DFT results

compound & space group & functional & remark & volume [Å³/atom] & experimental value \\
\hline
L12 AuCu₃ & Pm-3m & DFT-r2SCAN & - & 13.0 & volume 13.08 Å³/atom (diffraction) \\
Al2 Co1 Ni1 & P4/mmm & MEAM (force field) & doubtful: it relaxed to a cell whose proportions differ from the given one's by over 8% & 11.8 & - \\
ordered Sc₀.₂₅In₀.₂₅Al₀.₃₇₅Ga₀.₁₂₅N & C2/m & PET-MAD-S 1.6 (machine-learned potential) & - & 10.2 & - \\
ordered NbWS₀.₅Se₃.₅ & Pm & GFN1-xTB (tight binding) & - & 18.1 & - \\